Computed values

crystal; space group; system; functional; remark; result; experimental value
galena (lead(II) sulfide); Fm-3m; -; GW (G₀W₀@PBE); -; computed bandgap 0.6 eV; band gap 0.42 eV (NaCl type)
cubic scandium nitride; -; -; r2SCAN; -; atomic volume 11 Å3/atom; volume 10.94 Å³/atom (diffraction)
CsCl-type AuZn; -; -; AM05; -; "DOS near EF (about ±0.2 eV) 0.227 states/eV per atom; average Fermi velocity 14.99 10⁵ m/s"; -
CaF2 (calcium fluoride); Fm-3m; at 8 GPa; PET-OMAD-S (machine-learned potential); -; "Hill shear modulus 50.81 GPa; Young's modulus (Voigt–Reuss–Hill average) 133.2 GPa; C11 206.4 GPa; C12 72.82 GPa; C44 42.26 GPa; VRH Poisson's ratio 0.311"; "CaF2 (Fm-3m) at ambient pressure: Young's modulus 110 GPa, C11 165 GPa (293 K), C44 33.83 GPa (single crystal, 300 K); CaF2 (cubic, Fm-3m) at ambient pressure: shear modulus 42 GPa (293 K, polycrystal average from single-crystal data); CaF2 (fluorite, Fm-3m) at ambient pressure: C12 44.62 GPa (single crystal, 295.5 K, adiabatic), Poisson's ratio 0.28"
B1 Si1 W2; P-6m2; -; PET-MAD-S 1.6 (machine-learned potential); -; compression modulus 242 GPa; -
cassiterite (tin dioxide); -; -3% isotropic strain within the (001) plane; HSE06@PBE; -; computed direct band gap 3.043 eV; SnO2 (P42/mnm): band gap 3.6 eV (n-type)
AlB2-type yttrium diboride; -; ε_[11-20] = -1%, uniaxial; MACE-MPA-0 (machine-learned potential); without LO-TO splitting; highest phonon wavenumber at q = 0 (without LO–TO splitting) 626 cm^-1; -
Au1 Hf2; I4/mmm; +1.6% isotropic strain within the (001) plane; PBE+rVV10L; -; atomic volume 21 Å3/atom; unstrained Au1 Hf2 (I4/mmm): volume 20.19 Å³/atom (diffraction)
Al1 Cu1; P63/mmc; -; EAM (force field); doubtful: it relaxed to a cell whose proportions differ from the given one's by over 8%; compression modulus 79 GPa; -
ZnTe (zinc telluride); F-43m; -1% isotropic strain within the (001) plane; PBEsol; -; atomic volume 28 Å3/atom; unstrained ZnTe (F-43m): volume 28.22 Å³/atom (diffraction)
calcite-type scandium borate; -; -; SCAN; -; computed bandgap 4.9 eV; -
In3 La1; Pm-3m; ε_[110] = +4.5%, uniaxial; r2SCAN; -; computed bandgap 0.0 eV; unstrained In3 La1 (Pm-3m): band gap 0 eV (a metal, no gap)